PBEsol run on PtCo (space group P6_3/mmc), AFM, alternating (0001) planes finished: cell volume per atom = 13.0 Å^3/atom [experiment: PtCo (P4/mmm): volume 13.34 Å³/atom (diffraction)]
PBEsol run on half-Heusler PtScSb (remark: without LO-TO splitting) finished: highest optical phonon frequency at Γ = 228 cm-1
PET-MAD-S 1.6+D3(BJ) (machine-learned potential) run on SiO2 (space group P1) finished: cell volume per atom = 16.9 Å^3/atom [experiment: volume 14.74 Å³/atom (diffraction)]
vdW-DF run on KLaZr2O6 (space group P4/mmm) finished: computed min. direct gap = 3.319 eV
SevenNet-l3i5 (machine-learned potential) run on VTi6SiC4 (space group P-6m2) finished: cell volume per atom = 12.3 Å^3/atom
LDA run on Zr3Hf (space group P-6m2) finished: formation energy = 0.00 eV atom⁻¹
LDA run on MoNbS4 (space group P-6m2) finished: density of states within about 0.2 eV of the Fermi energy = 0.424 states/eV per atom
PBEsol run on Mo4Se7S, two-dimensional structure, +2% in-plane biaxial strain finished: ⟨dNN⟩ = 2.486 Å, thickness d from the bottommost to the topmost atom = 3.331 Å, minimum distance from Mo to its nearest neighbors = 2.404 Å, longest Mo bond length in the first coordination shell = 2.535 Å
PET-MAD-S 1.6+D3(BJ) (machine-learned potential) run on Ga4Te2SeS (space group P3m1), (0001)-plane biaxial strain: +1.2% finished: cell volume per atom = 26.9 Å^3/atom
PBEsol run on W2O3Se3 (space group Cmm2) finished: formation energy = -0.95 eV atom⁻¹
PBE+D3(BJ) run on NbTa3S4Se4 (space group P3m1) finished: cell volume per atom = 20.1 Å^3/atom
PET-OMat-S (machine-learned potential) run on YRu2Si2 (space group I4/mmm), at 4 GPa finished: cell volume per atom = 16.3 Å^3/atom
PBE run on LiC6 (space group P6/mmm), +3% biaxial strain in the (0001) plane finished: density of states within about 0.2 eV of the Fermi energy = 0.174 states/eV per atom, strain energy per atom = 46.23 meV/atom, half-trace of the in-plane stress tensor (compression negative) = 27.40 GPa
PET-OMat-S (machine-learned potential) run on Fe4P (space group P-43m) finished: cell volume per atom = 13.7 Å^3/atom
LDA run on SnWNi2 (space group Fm-3m) finished: density of states within about 0.2 eV of the Fermi energy = 1.122 states/eV per atom, average vF = 2.716 10⁵ m/s
PBE+D3(BJ) run on Ga4TeSe2S (space group P3m1) finished: cell volume per atom = 25.2 Å^3/atom